Within DFT-r2SCAN, SnCdCu₂SeTe₃ (No. 8) (-1.5% axial strain in the [010] direction) is found to have a volume per atom of 29 Å^3/atom.

Within DFT-PBEsol, ZrCo₂Ge₂ (No. 139) ((110) biaxial strain, ε = +0.8%) is found to have a volume per atom of 14 Å^3/atom.

Within DFT-r2SCAN, ZnMgSe₂ (No. 160) ((0001) biaxial strain, ε = +1.5%) is found to have a volume per atom of 25 Å^3/atom.

Sn₂CSi₅ (No. 35) was studied in PET-OMAD-S (machine-learned potential), where its volume per atom equals 20 Å^3/atom.

Within PET-MAD-S 1.6 (machine-learned potential), Al₂Cu₆B (No. 225) is found to have a volume per atom of 12 Å^3/atom.

Within TM, NiMgP (No. 187) is found to have a volume per atom of 14 Å^3/atom.

In₄AlAsBi₄ (No. 160) was studied in DFT-r2SCAN, where its volume per atom equals 35 Å^3/atom.

Hg₂STe (No. 115) was studied in Stillinger-Weber (force field), where its volume per atom equals 29 Å^3/atom.

Within DFT-r2SCAN, RuVSi (No. 107) is found to have a volume per atom of 13 Å^3/atom.

CuSrAs (No. 187) was studied in r²SCAN+D3(BJ), where its volume per atom equals 22 Å^3/atom.

B1 magnesium selenide (-2% axial strain in the [111] direction) was studied in DFT (LDA), where its volume per atom equals 20 Å^3/atom.

Sc2Co3Ga (R-3m) (+1% uniaxial strain along [1-100]) was studied in PET-OMat-S (machine-learned potential), where its volume per atom equals 14 Å^3/atom.

CsRbSn2Br6 (R32) was studied in MS0, where its volume per atom equals 39 Å^3/atom.

YNi4Ge (Cmmm) was studied in DFT-HSE06, where its volume per atom equals 14 Å^3/atom.

Within DFT-r2SCAN, Zn₂Pt₂LaSr (No. 164) is found to have a volume per atom of 23 Å^3/atom.

In experiments on SiO2 (P3221), the volume is 12.56 Å³/atom (diffraction). low quartz (silica) was studied in DFT-r2SCAN, where its volume per atom equals 13 Å^3/atom.

Within SCAN, InCuAgSc (No. 216) is found to have a volume per atom of 17 Å^3/atom.

Within PET-OMat-S (machine-learned potential), stannite-type copper cadmium tin sulfide is found to have a volume per atom of 22 Å^3/atom.

Within PET-OMat-S (machine-learned potential), Hg₂SeTe (No. 160) is found to have a volume per atom of 34 Å^3/atom.

NiRh₂LiC (No. 123) was studied in DFT (LDA), where its volume per atom equals 12 Å^3/atom.

Al₂Cd₃ZnSr₂Si₂ (No. 5) was studied in HISS, where its volume per atom equals 22 Å^3/atom.

Within DFT-HSE06, Al₃Zn₃Sb₂AsSe₃ (No. 8) is found to have a volume per atom of 25 Å^3/atom.

Measurements on unstrained AuSn4 (Aea2) find a volume of 24.84 Å³/atom (diffraction). eta-AuSn4 (Ccce) (-0.8% biaxial strain in the (010) plane) was studied in DFT-HSE06, where its volume per atom equals 25 Å^3/atom.

PtSnS₂TeSe (No. 12) (-2.4% axial strain in the [010] direction) was studied in r²SCAN+D3(BJ), where its volume per atom equals 24 Å^3/atom.